Relaxed structures from a DFT study of Sc on C's site in Si2CN4 (Aea2)

They can include metastable forms and reference structures, such as a clean host or a free molecule. Learned potentials proposed many of the starting structures, and made any amorphous part.

A periodic cell (C11N48ScSi24, charge +2, atomic moments summing to 0.6 μB), relaxed in r2SCAN with forces of up to 0.16 eV/Å left:
84
Lattice="10.9346 0 0 5.4673 -6.963 -7.2743 5.4673 6.963 -7.2743" pbc="T T T"
C 16.558 -0.084 -14.324
N 19.181 1.209 -12.108
N 13.823 -1.293 -11.925
C 13.673 -0.1 -11.871
C 19.216 0.02 -11.777
N 13.513 1.092 -11.762
N 19.285 -1.161 -11.607
Si 14.251 4.16 -9.768
Si 7.7 -4.211 -9.7
Si 13.175 -4.104 -9.702
Si 10.417 -2.816 -9.652
Si 15.942 -2.828 -9.696
Si 11.546 2.798 -9.671
Si 16.936 2.842 -9.664
Si 8.778 4.113 -9.671
N 16.376 -1.194 -9.448
C 11.022 -0.02 -9.369
C 16.404 0.019 -9.447
N 11.249 1.165 -9.358
N 16.435 1.234 -9.404
N 10.797 -1.206 -9.32
N 17.088 -3.919 -8.952
N 11.645 -3.834 -8.953
N 14.387 -3.116 -8.958
N 7.555 3.104 -8.956
N 15.785 3.999 -8.955
N 8.889 -3.211 -8.942
N 13.061 3.255 -8.932
N 10.301 3.748 -8.942
Si 5.984 -4.431 -7.3
Si 11.522 -4.204 -7.286
Si 8.694 -2.919 -7.259
Si 14.288 -2.742 -7.278
Si 7.653 2.768 -7.269
Si 13.268 2.917 -7.255
Si 10.432 4.062 -7.266
Si 15.939 4.492 -7.28
N 16.196 -6.116 -7.148
N 15.765 6.517 -7.137
Sc 14.114 -6.132 -7.04
N 11.632 -5.933 -7.042
N 14.003 -1.109 -6.96
C 8.072 -0.097 -6.984
C 13.869 0.099 -6.995
N 7.798 1.087 -6.99
N 13.747 1.303 -6.975
N 10.678 5.76 -7.006
N 8.328 -1.285 -6.927
N 13.066 -3.788 -6.55
N 7.513 -4.009 -6.546
N 15.742 -3.365 -6.524
N 10.244 -3.347 -6.538
N 11.723 3.203 -6.52
N 6.191 3.429 -6.526
N 8.952 3.63 -6.517
N 14.403 4.062 -6.516
Si 10.439 -2.888 -4.886
Si 5.022 -2.847 -4.868
Si 11.52 2.772 -4.858
Si 5.997 2.861 -4.883
Si 8.778 4.055 -4.858
Si 7.699 -4.265 -4.843
Si 13.196 -4.078 -4.827
C 5.482 0.012 -4.774
N 5.559 1.221 -4.769
Si 14.237 4.171 -4.787
N 10.818 -1.256 -4.72
N 5.404 -1.198 -4.744
C 10.99 -0.06 -4.713
N 11.156 1.134 -4.658
N 6.209 -3.822 -4.08
N 11.674 -3.822 -4.093
N 8.939 -3.268 -4.129
N 3.488 -3.156 -4.088
N 7.542 3.093 -4.106
N 13.032 3.151 -4.104
N 10.295 3.735 -4.093
N 4.822 3.832 -4.069
N 8.294 -1.136 -2.489
C 8.24 0.042 -2.325
C 2.771 -0.056 -2.155
N 2.647 1.143 -2.165
N 2.896 -1.253 -2.07
N 8.206 1.231 -1.968

A periodic cell (C11N48ScSi24, charge -2, atomic moments summing to 0.6 μB), relaxed in r2SCAN with forces of up to 0.16 eV/Å left:
84
Lattice="10.9346 0 0 5.4673 -6.963 -7.2743 5.4673 6.963 -7.2743" pbc="T T T"
C 16.445 -0.04 -14.315
Sc 10.297 0.19 -13.083
N 19.248 1.134 -12.133
N 19.672 -1.131 -11.906
C 18.912 -0.086 -11.837
C 13.775 -0.022 -11.775
N 13.876 -1.232 -11.695
N 13.688 1.178 -11.747
Si 10.444 -2.846 -9.75
Si 14.145 4.013 -9.801
Si 13.129 -4.238 -9.733
Si 7.703 -4.114 -9.672
Si 15.882 -2.925 -9.685
Si 11.418 2.836 -9.727
Si 16.889 2.753 -9.697
Si 8.688 4.154 -9.716
N 10.987 -1.238 -9.594
C 10.976 -0.028 -9.589
N 10.978 1.181 -9.578
N 16.262 -1.289 -9.438
C 16.453 -0.095 -9.444
N 16.659 1.093 -9.377
N 11.618 -3.851 -8.975
N 14.351 -3.276 -8.974
N 8.914 -3.074 -8.981
N 7.465 3.209 -8.966
N 15.635 3.68 -8.989
N 17.097 -3.883 -8.908
N 12.926 3.104 -8.95
N 10.191 3.764 -8.933
Si 11.464 -4.175 -7.291
Si 14.164 -2.853 -7.315
Si 8.856 -2.603 -7.313
Si 13.106 2.771 -7.276
Si 7.614 2.926 -7.278
Si 10.396 4.119 -7.261
Si 15.795 4.287 -7.332
Si 6.119 -4.011 -7.16
N 13.625 -1.258 -7.174
N 8.917 -0.903 -7.247
N 16.019 5.891 -7.168
C 13.557 -0.057 -7.113
C 8.442 0.198 -7.122
N 11.061 -5.801 -7.016
N 13.469 1.139 -7.002
N 8.007 1.311 -6.953
N 10.901 5.718 -7.012
N 12.981 -3.842 -6.554
N 15.675 -3.074 -6.556
N 6.107 3.26 -6.561
N 7.541 -3.258 -6.529
N 10.294 -3.177 -6.548
N 11.569 3.084 -6.52
N 14.307 3.714 -6.531
N 8.86 3.871 -6.521
N 6.274 -5.339 -6.156
Si 7.45 -4.319 -5.094
Si 13.135 -4.25 -4.88
Si 4.868 -2.801 -4.852
Si 5.996 2.812 -4.922
Si 14.211 4.144 -4.873
Si 10.348 -2.947 -4.836
Si 11.477 2.73 -4.833
Si 8.734 4.13 -4.82
C 5.393 0.005 -4.667
N 5.701 1.165 -4.726
N 5.07 -1.149 -4.551
C 10.988 -0.117 -4.569
N 11.21 1.077 -4.558
N 10.782 -1.305 -4.527
N 8.825 -3.313 -4.177
N 11.598 -3.945 -4.125
N 6.129 -3.664 -4.067
N 3.356 -3.208 -4.108
N 7.503 3.139 -4.126
N 12.96 3.221 -4.079
N 4.77 3.686 -4.113
N 10.236 3.67 -4.088
N 8.237 -1.305 -2.313
C 8.139 -0.109 -2.278
N 2.894 -1.166 -2.186
C 2.805 0.037 -2.206
N 8.017 1.097 -2.196
N 2.756 1.245 -2.192

A periodic cell (C11N48ScSi24, charge -3), relaxed in r2SCAN with forces of up to 0.19 eV/Å left:
84
Lattice="10.9346 0 0 5.4673 -6.963 -7.2743 5.4673 6.963 -7.2743" pbc="T T T"
C 16.443 -0.023 -14.29
Sc 10.195 0.215 -13.099
N 19.269 1.118 -12.132
N 19.771 -1.068 -11.884
C 18.8 -0.112 -11.761
N 13.916 -1.218 -11.731
C 13.732 -0.018 -11.675
N 13.565 1.168 -11.536
N 17.076 3.028 -11.382
Si 14.15 4.006 -9.789
Si 13.135 -4.234 -9.71
Si 7.714 -4.09 -9.658
Si 15.893 -2.914 -9.658
Si 10.451 -2.834 -9.722
Si 11.419 2.833 -9.697
Si 16.891 2.752 -9.686
Si 8.687 4.16 -9.703
N 11.013 -1.237 -9.517
C 10.984 -0.026 -9.533
N 10.983 1.182 -9.507
N 16.247 -1.279 -9.391
C 16.469 -0.089 -9.431
N 16.651 1.101 -9.332
N 11.624 -3.853 -8.952
N 14.359 -3.275 -8.951
N 15.634 3.678 -8.974
N 17.109 -3.877 -8.881
N 8.923 -3.066 -8.944
N 12.925 3.123 -8.92
N 7.46 3.228 -8.945
N 10.188 3.765 -8.914
Si 11.475 -4.163 -7.264
Si 14.175 -2.852 -7.289
Si 8.855 -2.594 -7.278
Si 7.608 2.947 -7.259
Si 15.786 4.34 -7.328
N 15.961 5.951 -7.252
N 13.686 -1.237 -7.152
N 8.904 -0.89 -7.205
Si 13.125 2.799 -7.244
Si 10.4 4.129 -7.246
Si 6.137 -4.024 -7.128
C 13.586 -0.038 -7.092
C 8.419 0.209 -7.1
N 11.054 -5.783 -6.978
N 13.47 1.156 -6.982
N 10.877 5.737 -7.037
N 7.969 1.318 -6.946
N 12.982 -3.817 -6.53
N 7.543 -3.246 -6.491
N 10.303 -3.158 -6.526
N 15.685 -3.092 -6.533
N 11.58 3.108 -6.496
N 6.114 3.317 -6.537
N 14.323 3.734 -6.498
N 8.874 3.86 -6.496
N 6.318 -5.355 -6.125
Si 7.435 -4.338 -5.054
Si 13.159 -4.298 -4.861
Si 5.995 2.835 -4.906
Si 10.36 -2.945 -4.812
Si 4.867 -2.803 -4.83
N 5.712 1.174 -4.758
Si 11.501 2.756 -4.808
Si 8.746 4.132 -4.798
Si 14.233 4.229 -4.84
C 5.403 0.015 -4.68
N 5.084 -1.141 -4.554
C 10.998 -0.102 -4.552
N 10.77 -1.287 -4.507
N 11.24 1.089 -4.549
N 8.836 -3.337 -4.162
N 3.353 -3.189 -4.092
N 7.508 3.149 -4.103
N 12.973 3.261 -4.056
N 4.777 3.679 -4.074
N 10.241 3.665 -4.059
N 6.125 -3.657 -4.034
N 8.225 -1.306 -2.354
C 8.14 -0.11 -2.29
N 2.915 -1.151 -2.167
C 2.817 0.052 -2.197
N 8.025 1.097 -2.195
N 2.764 1.26 -2.197

A periodic cell (C11N48ScSi24, charge -3), relaxed in r2SCAN with forces of up to 0.27 eV/Å left:
84
Lattice="10.9346 0 0 5.4673 -6.963 -7.2743 5.4673 6.963 -7.2743" pbc="T T T"
C 16.374 -0.03 -14.328
Sc 10.851 -0.082 -12.991
C 19.721 0.294 -12.219
N 19.932 -1.019 -12.011
N 13.768 -1.223 -11.825
N 18.645 0.956 -11.837
C 13.663 -0.018 -11.649
N 13.488 1.157 -11.439
Si 10.453 -2.854 -9.763
Si 14.128 3.992 -9.794
Si 13.132 -4.247 -9.725
Si 7.716 -4.082 -9.717
Si 15.877 -2.904 -9.677
Si 11.398 2.808 -9.715
Si 16.87 2.765 -9.712
Si 8.667 4.134 -9.736
N 11.036 -1.248 -9.638
C 10.978 -0.04 -9.558
N 10.951 1.165 -9.463
N 16.218 -1.264 -9.432
C 16.421 -0.07 -9.441
N 16.613 1.115 -9.362
N 11.623 -3.854 -8.97
N 14.348 -3.278 -8.965
N 8.93 -3.085 -8.974
N 7.44 3.217 -8.957
N 15.604 3.651 -8.992
N 17.12 -3.847 -8.919
N 12.905 3.101 -8.943
N 10.174 3.765 -8.941
N 9.039 -0.862 -7.353
Si 15.832 4.271 -7.353
Si 11.445 -4.18 -7.286
Si 14.156 -2.906 -7.287
Si 8.856 -2.561 -7.32
Si 13.122 2.786 -7.266
Si 7.599 2.9 -7.279
Si 10.379 4.119 -7.271
N 16.283 5.824 -7.294
Si 6.191 -3.969 -7.165
C 8.508 0.208 -7.181
N 10.945 -5.789 -7.061
N 13.682 -1.273 -7.109
C 13.588 -0.068 -7.081
N 13.483 1.134 -7.003
N 8.016 1.287 -6.964
N 10.85 5.726 -7.011
N 15.668 -3.178 -6.551
N 6.084 3.16 -6.556
N 14.312 3.772 -6.551
N 12.964 -3.897 -6.54
N 10.288 -3.154 -6.547
N 7.507 -3.064 -6.49
N 11.572 3.107 -6.527
N 8.851 3.84 -6.521
N 6.546 -5.322 -6.24
Si 7.47 -4.287 -5.078
Si 4.84 -2.874 -4.857
Si 5.984 2.754 -4.907
Si 14.258 4.297 -4.898
Si 13.071 -4.353 -4.844
Si 10.329 -2.893 -4.84
Si 11.497 2.8 -4.833
Si 8.711 4.128 -4.829
C 5.386 -0.052 -4.655
N 5.028 -1.2 -4.614
N 10.669 -1.219 -4.559
C 10.95 -0.045 -4.575
N 5.732 1.103 -4.638
N 11.238 1.136 -4.545
N 8.817 -3.333 -4.18
N 11.567 -3.841 -4.11
N 6.107 -3.71 -4.065
N 3.344 -3.29 -4.109
N 7.501 3.12 -4.122
N 12.972 3.326 -4.102
N 4.77 3.652 -4.112
N 10.224 3.712 -4.089
N 8.221 -1.319 -2.329
N 2.898 -1.163 -2.272
C 8.136 -0.122 -2.285
C 2.793 0.041 -2.298
N 2.731 1.25 -2.312
N 8.024 1.085 -2.21

A periodic cell (C11N48ScSi24, charge +3), relaxed in HSE06:
84
Lattice="10.9346 0 0 5.4673 -6.963 -7.2743 5.4673 6.963 -7.2743" pbc="T T T"
C 16.533 -0.076 -14.346
N 21.429 0.194 -14.235
N 19.142 1.169 -12.088
N 13.84 -1.251 -11.921
C 13.679 -0.064 -11.903
C 19.2 -0.032 -11.853
N 19.279 -1.214 -11.804
N 13.522 1.123 -11.834
Si 14.227 4.123 -9.754
Si 7.701 -4.209 -9.679
Si 13.2 -4.09 -9.694
Si 10.435 -2.813 -9.67
Si 15.926 -2.812 -9.726
Si 11.492 2.799 -9.704
Si 16.988 2.759 -9.73
Si 8.744 4.125 -9.676
N 16.361 -1.198 -9.503
C 16.418 -0.006 -9.486
N 10.773 -1.19 -9.391
C 10.995 -0.011 -9.412
N 11.214 1.169 -9.38
N 16.477 1.195 -9.421
N 11.673 -3.805 -8.953
N 17.114 -3.799 -8.951
N 7.552 3.08 -8.96
N 10.267 3.758 -8.952
N 15.756 3.78 -8.961
N 8.928 -3.237 -8.947
N 14.405 -3.115 -8.943
N 12.996 3.259 -8.945
Si 11.539 -4.206 -7.297
Si 6.008 -4.04 -7.273
Si 8.774 -2.911 -7.27
Si 14.262 -2.71 -7.274
Si 7.724 2.697 -7.289
Si 13.116 2.837 -7.288
Si 15.82 3.699 -7.304
Si 10.387 4.088 -7.281
Sc 13.959 -6.068 -7.062
N 11.612 -5.932 -7.073
N 15.959 -5.568 -7.112
N 13.734 -1.144 -6.973
C 8.22 -0.113 -7.004
C 13.678 0.054 -7.032
N 7.97 1.062 -7.015
N 13.629 1.255 -7.04
N 10.66 5.779 -7.025
N 8.46 -1.287 -6.938
N 13.122 -3.867 -6.569
N 7.54 -3.888 -6.531
N 10.287 -3.35 -6.526
N 15.785 -3.015 -6.508
N 6.203 3.136 -6.494
N 11.646 3.204 -6.512
N 8.907 3.681 -6.527
N 14.36 3.841 -6.511
Si 10.447 -2.88 -4.878
Si 8.769 4.096 -4.863
Si 7.696 -4.226 -4.846
Si 13.213 -4.113 -4.834
Si 5.002 -2.771 -4.804
Si 6.03 2.794 -4.784
Si 11.488 2.76 -4.847
Si 14.229 4.09 -4.787
N 10.84 -1.26 -4.669
C 10.985 -0.067 -4.685
N 11.125 1.124 -4.656
C 5.487 0.007 -4.51
N 5.586 1.201 -4.543
N 5.389 -1.182 -4.413
N 6.184 -3.823 -4.109
N 11.684 -3.839 -4.123
N 3.47 -3.168 -4.088
N 8.937 -3.243 -4.119
N 7.562 3.128 -4.091
N 13.011 3.117 -4.091
N 10.277 3.735 -4.105
N 4.827 3.812 -4.087
N 8.469 -1.138 -2.339
C 8.311 0.036 -2.294
N 2.831 -1.252 -2.087
C 2.697 -0.06 -2.133
N 2.558 1.13 -2.119
N 8.186 1.226 -2.009

A periodic cell (C11N48ScSi24, charge +2, net moment 1 μB), relaxed in HSE06:
84
Lattice="10.9346 0 0 5.4673 -6.963 -7.2743 5.4673 6.963 -7.2743" pbc="T T T"
C 16.36 0.07 -14.277
C 19.129 0.036 -11.861
N 19.031 1.226 -11.947
N 13.856 -1.225 -11.832
C 13.684 -0.041 -11.782
N 19.224 -1.154 -11.727
N 13.514 1.145 -11.675
Si 7.695 -4.154 -9.689
Si 13.069 -4.074 -9.652
Si 15.897 -2.889 -9.65
Si 8.706 4.105 -9.668
Si 14.237 4.218 -9.676
Si 10.352 -2.721 -9.637
Si 16.937 2.745 -9.642
Si 11.483 2.884 -9.627
N 16.351 -1.262 -9.395
N 10.62 -1.074 -9.378
C 16.396 -0.059 -9.402
C 10.9 0.093 -9.353
N 16.437 1.151 -9.365
N 11.175 1.262 -9.27
N 17.067 -4.006 -8.935
N 11.59 -3.666 -8.894
N 8.845 -3.181 -8.884
N 14.365 -3.213 -8.914
N 7.534 3.083 -8.91
N 13.008 3.338 -8.895
N 10.244 3.885 -8.924
N 15.829 3.959 -8.929
N 16.555 -6.524 -7.631
Si 5.961 -4.461 -7.263
Si 11.431 -4.067 -7.229
Si 8.623 -2.869 -7.199
Si 14.229 -2.809 -7.24
Si 7.659 2.789 -7.209
Si 13.221 2.905 -7.235
Si 10.407 4.202 -7.232
Si 15.943 4.416 -7.188
N 5.421 6.162 -7.162
N 11.092 -5.709 -6.997
N 14.057 -1.119 -7.028
C 13.834 0.069 -7.046
N 13.621 1.258 -7.024
N 10.684 5.85 -6.974
N 8.146 -1.266 -6.899
C 8.016 -0.067 -6.933
N 7.869 1.128 -6.908
N 7.478 -4.016 -6.493
N 12.931 -3.659 -6.478
N 15.699 -3.435 -6.491
N 10.187 -3.125 -6.468
N 11.679 3.255 -6.511
N 6.179 3.363 -6.47
N 8.923 3.721 -6.481
N 14.409 3.962 -6.498
Si 11.49 2.855 -4.863
Si 7.667 -4.222 -4.772
Si 13.14 -4.116 -4.832
Si 4.96 -2.859 -4.848
Si 10.399 -2.84 -4.798
Si 5.953 2.854 -4.82
Si 8.729 4.105 -4.81
Si 14.196 4.223 -4.796
N 5.329 -1.196 -4.74
C 5.436 0.005 -4.734
N 5.536 1.206 -4.687
N 11.147 1.151 -4.734
C 10.985 -0.02 -4.638
N 10.854 -1.205 -4.33
N 3.43 -3.153 -4.071
N 8.876 -3.166 -4.061
N 7.486 3.157 -4.06
N 12.99 3.179 -4.082
N 10.243 3.709 -4.052
N 6.166 -3.786 -4.039
N 11.619 -3.812 -4.044
N 4.762 3.839 -4.036
N 2.711 1.143 -2.276
N 8.811 -1.013 -2.182
C 2.721 -0.041 -2.23
C 8.257 0.09 -2.16
N 2.515 -1.256 -2.144
N 7.833 1.189 -2.095
Sc 11.112 -0.794 -1.993

A periodic cell (C11N48ScSi24, charge +1), relaxed in HSE06 with forces of up to 0.11 eV/Å left:
84
Lattice="10.9346 0 0 5.4673 -6.963 -7.2743 5.4673 6.963 -7.2743" pbc="T T T"
C 16.345 0.076 -14.292
C 19.123 0.044 -11.875
N 18.997 1.233 -11.942
N 13.852 -1.215 -11.838
N 19.242 -1.144 -11.755
C 13.665 -0.034 -11.791
N 13.485 1.15 -11.679
Si 7.679 -4.143 -9.707
Si 13.049 -4.07 -9.668
Si 15.893 -2.892 -9.657
Si 10.331 -2.714 -9.651
Si 8.696 4.133 -9.689
Si 14.235 4.232 -9.684
Si 16.917 2.784 -9.646
Si 11.474 2.901 -9.642
N 16.327 -1.247 -9.415
N 10.619 -1.062 -9.415
C 16.387 -0.043 -9.419
C 10.884 0.108 -9.378
N 16.443 1.168 -9.383
N 11.143 1.28 -9.286
N 17.056 -4.009 -8.96
N 11.573 -3.648 -8.904
N 8.823 -3.158 -8.9
N 14.351 -3.215 -8.934
N 7.524 3.114 -8.927
N 13.001 3.34 -8.908
N 10.235 3.901 -8.938
N 15.817 3.991 -8.939
N 16.486 -6.367 -7.631
Si 5.92 -4.622 -7.307
Si 14.232 -2.836 -7.252
Si 11.405 -4.054 -7.242
Si 8.58 -2.876 -7.209
Si 7.635 2.812 -7.225
Si 13.22 2.904 -7.247
Si 10.399 4.204 -7.245
Si 15.95 4.509 -7.192
N 5.5 6.152 -7.213
C 13.821 0.053 -7.065
N 11.055 -5.7 -7.023
N 14.046 -1.135 -7.043
C 8.003 -0.055 -6.954
N 13.603 1.243 -7.05
N 10.693 5.851 -6.977
N 8.128 -1.255 -6.909
N 7.866 1.142 -6.944
N 7.45 -4.029 -6.516
N 12.909 -3.66 -6.492
N 15.688 -3.476 -6.515
N 10.159 -3.118 -6.48
N 11.666 3.249 -6.528
N 6.156 3.366 -6.488
N 8.912 3.73 -6.494
N 14.402 3.953 -6.514
Si 4.949 -2.875 -4.891
Si 11.478 2.862 -4.872
Si 7.647 -4.215 -4.802
Si 13.12 -4.107 -4.843
Si 10.377 -2.826 -4.809
N 5.313 -1.202 -4.781
C 5.428 -0.001 -4.765
Si 5.937 2.856 -4.848
Si 8.715 4.114 -4.822
Si 14.19 4.223 -4.825
N 5.537 1.199 -4.71
N 11.142 1.165 -4.725
C 10.968 -0.009 -4.642
N 10.821 -1.192 -4.36
N 6.153 -3.777 -4.052
N 11.602 -3.795 -4.057
N 8.857 -3.162 -4.074
N 3.419 -3.149 -4.091
N 7.468 3.168 -4.077
N 12.975 3.205 -4.1
N 10.229 3.722 -4.068
N 4.746 3.832 -4.046
C 2.739 -0.01 -2.276
N 2.76 1.177 -2.335
N 2.542 -1.22 -2.187
N 8.76 -1.001 -2.203
C 8.214 0.099 -2.177
N 7.771 1.195 -2.122
Sc 11.081 -0.665 -1.918

A periodic cell (C11N48ScSi24, net moment 1 μB), relaxed in HSE06:
84
Lattice="10.9346 0 0 5.4673 -6.963 -7.2743 5.4673 6.963 -7.2743" pbc="T T T"
C 16.396 0 -14.309
Sc 10.932 0 -12.782
N 19.751 -1.048 -11.979
N 13.043 1.05 -11.98
C 13.614 -0.03 -11.912
C 19.181 0.033 -11.912
N 14.045 -1.136 -11.819
N 18.752 1.139 -11.818
Si 13.171 -4.151 -9.696
Si 7.686 -4.112 -9.705
Si 10.435 -2.851 -9.71
Si 15.895 -2.833 -9.694
Si 16.896 2.835 -9.693
Si 11.423 2.854 -9.707
Si 14.172 4.117 -9.705
Si 8.687 4.156 -9.695
N 10.869 -1.199 -9.579
N 10.995 1.202 -9.555
N 16.288 -1.194 -9.503
C 10.932 0.001 -9.538
C 16.399 0.001 -9.509
N 16.509 1.196 -9.484
N 8.914 -3.151 -8.953
N 12.944 3.157 -8.953
N 11.648 -3.795 -8.94
N 17.108 -3.791 -8.948
N 14.374 -3.172 -8.944
N 7.483 3.179 -8.945
N 10.209 3.798 -8.94
N 15.684 3.794 -8.947
Si 5.911 -4.149 -7.259
Si 11.459 -4.147 -7.267
Si 8.714 -2.821 -7.273
Si 14.178 -2.787 -7.275
Si 7.68 2.79 -7.278
Si 13.145 2.823 -7.275
Si 10.399 4.147 -7.267
Si 15.946 4.15 -7.258
N 13.625 -1.195 -7.078
C 8.262 -0.003 -7.065
C 13.595 0.004 -7.065
N 8.228 1.196 -7.09
N 11.041 -5.768 -7.002
N 8.316 -1.2 -6.998
N 13.546 1.202 -7.01
N 10.817 5.769 -7.007
N 5.26 -5.612 -6.813
N 5.667 5.612 -6.815
N 7.492 -3.793 -6.55
N 12.982 -3.806 -6.52
N 10.241 -3.166 -6.529
N 15.72 -2.977 -6.542
N 6.139 2.98 -6.541
N 11.619 3.167 -6.528
N 8.877 3.805 -6.518
N 14.366 3.794 -6.548
Si 7.587 -4.163 -4.888
Si 14.272 4.165 -4.886
Si 13.082 -4.132 -4.844
Si 4.878 -2.761 -4.85
Si 10.349 -2.814 -4.849
Si 6.046 2.76 -4.849
Si 11.509 2.812 -4.848
Si 8.777 4.134 -4.843
N 10.588 -1.154 -4.58
C 10.931 -0.001 -4.6
N 11.274 1.151 -4.58
N 5.078 -1.134 -4.45
C 5.465 -0.001 -4.484
N 5.852 1.132 -4.449
N 6.118 -3.713 -4.102
N 11.595 -3.732 -4.093
N 8.866 -3.314 -4.096
N 3.398 -3.241 -4.086
N 7.524 3.247 -4.087
N 12.991 3.318 -4.097
N 4.804 3.709 -4.102
N 10.262 3.728 -4.093
N 8.281 -1.214 -2.27
C 2.726 0.02 -2.254
C 8.2 -0.015 -2.255
N 2.643 1.219 -2.27
N 2.832 -1.175 -2.215
N 8.095 1.181 -2.217

A periodic cell (C11N48ScSi24, charge -1), relaxed in HSE06 with forces of up to 0.17 eV/Å left:
84
Lattice="10.9346 0 0 5.4673 -6.963 -7.2743 5.4673 6.963 -7.2743" pbc="T T T"
C 16.399 0.024 -14.331
Sc 20.331 0.385 -14.11
N 19.117 1.145 -12.171
N 13.767 -1.209 -11.892
C 13.643 -0.014 -11.924
N 13.528 1.179 -11.889
C 19.178 0.007 -11.664
N 19.337 -1.124 -11.364
Si 7.737 -4.018 -9.792
Si 11.445 2.825 -9.768
Si 13.204 -4.162 -9.686
Si 10.469 -2.794 -9.739
Si 15.93 -2.768 -9.722
N 10.921 1.216 -9.651
Si 16.944 2.901 -9.697
Si 14.185 4.094 -9.726
Si 8.754 4.224 -9.745
C 10.934 0.017 -9.564
N 16.182 -1.1 -9.489
C 16.392 0.078 -9.484
N 10.936 -1.179 -9.442
N 16.594 1.263 -9.44
N 11.679 -3.794 -8.971
N 17.178 -3.68 -8.995
N 14.416 -3.173 -8.971
N 8.969 -3.127 -8.966
N 12.971 3.114 -8.988
N 7.53 3.268 -8.978
N 10.264 3.828 -8.987
N 15.702 3.856 -8.935
N 12.83 0.877 -7.394
Si 6.031 -4.228 -7.331
Si 11.499 -4.123 -7.295
Si 8.772 -2.784 -7.299
Si 14.275 -2.826 -7.29
Si 13.048 2.566 -7.329
Si 7.676 2.876 -7.307
Si 10.422 4.155 -7.304
C 13.363 -0.173 -7.183
Si 15.65 3.946 -7.182
N 5.548 -5.782 -7.137
C 8.234 0.042 -7.095
N 8.036 1.224 -7.125
N 11.109 -5.751 -7.019
N 8.43 -1.142 -7.019
N 10.78 5.799 -7.042
N 13.86 -1.236 -6.935
N 7.569 -3.768 -6.567
N 13.05 -3.837 -6.568
N 15.79 -3.118 -6.565
N 11.627 3.199 -6.559
N 10.307 -3.13 -6.541
N 14.413 2.98 -6.461
N 6.199 3.258 -6.532
N 8.916 3.8 -6.545
N 15.041 5.329 -6.379
Si 14.358 4.251 -5.077
Si 7.702 -4.151 -4.908
Si 13.184 -4.157 -4.873
Si 4.98 -2.793 -4.898
Si 10.445 -2.772 -4.863
Si 6.049 2.828 -4.866
Si 11.541 2.9 -4.865
Si 8.758 4.143 -4.863
N 5.295 -1.171 -4.552
N 10.784 -1.133 -4.584
C 5.511 0.006 -4.63
C 10.988 0.057 -4.613
N 5.744 1.179 -4.642
N 11.184 1.24 -4.592
N 13.032 3.355 -4.173
N 11.67 -3.759 -4.118
N 6.206 -3.739 -4.144
N 3.465 -3.192 -4.129
N 8.937 -3.201 -4.124
N 7.594 3.105 -4.1
N 4.84 3.77 -4.108
N 10.285 3.839 -4.126
N 8.246 -1.206 -2.323
N 2.927 -1.104 -2.257
C 2.783 0.094 -2.313
N 2.654 1.283 -2.341
C 8.179 -0.024 -2.191
N 8.149 1.167 -1.906

A periodic cell (C11N48ScSi24, charge -2, net moment 1 μB), relaxed in HSE06:
84
Lattice="10.9346 0 0 5.4673 -6.963 -7.2743 5.4673 6.963 -7.2743" pbc="T T T"
C 16.421 -0.03 -14.287
N 13.816 -1.135 -12.081
C 19.148 0.007 -11.856
N 19.232 -1.191 -11.804
N 19.048 1.204 -11.843
C 13.653 0.018 -11.703
N 13.473 1.159 -11.412
Si 14.142 4.023 -9.76
Si 13.117 -4.21 -9.704
Si 15.839 -2.852 -9.659
Si 10.418 -2.831 -9.71
Si 11.409 2.804 -9.697
Si 16.899 2.799 -9.673
Si 7.659 -4.163 -9.634
N 10.949 -1.224 -9.573
Si 8.676 4.235 -9.639
C 10.955 -0.022 -9.517
C 16.373 -0.026 -9.454
N 16.068 -1.188 -9.438
N 16.682 1.129 -9.427
N 10.971 1.174 -9.416
N 15.627 3.683 -8.957
N 11.604 -3.84 -8.94
N 17.091 -3.729 -8.875
N 14.329 -3.254 -8.928
N 8.898 -3.139 -8.937
N 12.912 3.142 -8.922
N 7.472 3.21 -8.929
N 10.201 3.786 -8.924
N 9.045 -0.853 -7.37
Si 11.446 -4.163 -7.254
Si 14.172 -2.853 -7.259
Si 8.828 -2.55 -7.289
Si 13.135 2.815 -7.253
Si 7.607 2.863 -7.253
Si 10.398 4.115 -7.254
Si 15.868 4.298 -7.31
C 8.488 0.189 -7.167
N 16.365 5.849 -7.238
Si 6.212 -3.841 -7.133
N 13.74 -1.215 -7.077
C 13.63 -0.02 -7.054
N 11.06 -5.798 -6.978
N 13.516 1.174 -6.988
N 10.836 5.739 -6.992
N 7.957 1.239 -6.931
N 12.96 -3.816 -6.497
N 10.251 -3.186 -6.516
N 15.66 -3.167 -6.483
N 11.6 3.132 -6.49
N 6.1 3.19 -6.522
N 8.87 3.8 -6.513
N 14.324 3.817 -6.519
N 6.764 -5.254 -6.363
N 7.469 -2.919 -6.397
Si 7.495 -4.263 -5.042
Si 5.968 2.841 -4.864
Si 13.127 -4.138 -4.808
Si 10.329 -2.899 -4.819
Si 4.888 -2.787 -4.806
Si 11.444 2.769 -4.812
Si 14.164 4.143 -4.844
Si 8.712 4.175 -4.838
N 5.22 -1.143 -4.568
C 10.878 -0.057 -4.579
C 5.427 0.034 -4.583
N 11.061 1.134 -4.57
N 10.689 -1.241 -4.544
N 5.632 1.215 -4.544
N 11.593 -3.833 -4.085
N 6.095 -3.743 -4.061
N 8.838 -3.344 -4.135
N 3.349 -3.091 -4.057
N 12.963 3.143 -4.062
N 7.482 3.217 -4.085
N 4.739 3.768 -4.095
N 10.219 3.755 -4.069
C 2.811 0.033 -2.441
N 8.284 -1.273 -2.304
C 8.157 -0.084 -2.281
N 8.014 1.115 -2.23
N 2.36 1.141 -1.955
N 2.814 -1.128 -1.863
Sc 1.507 -0.078 -0.127
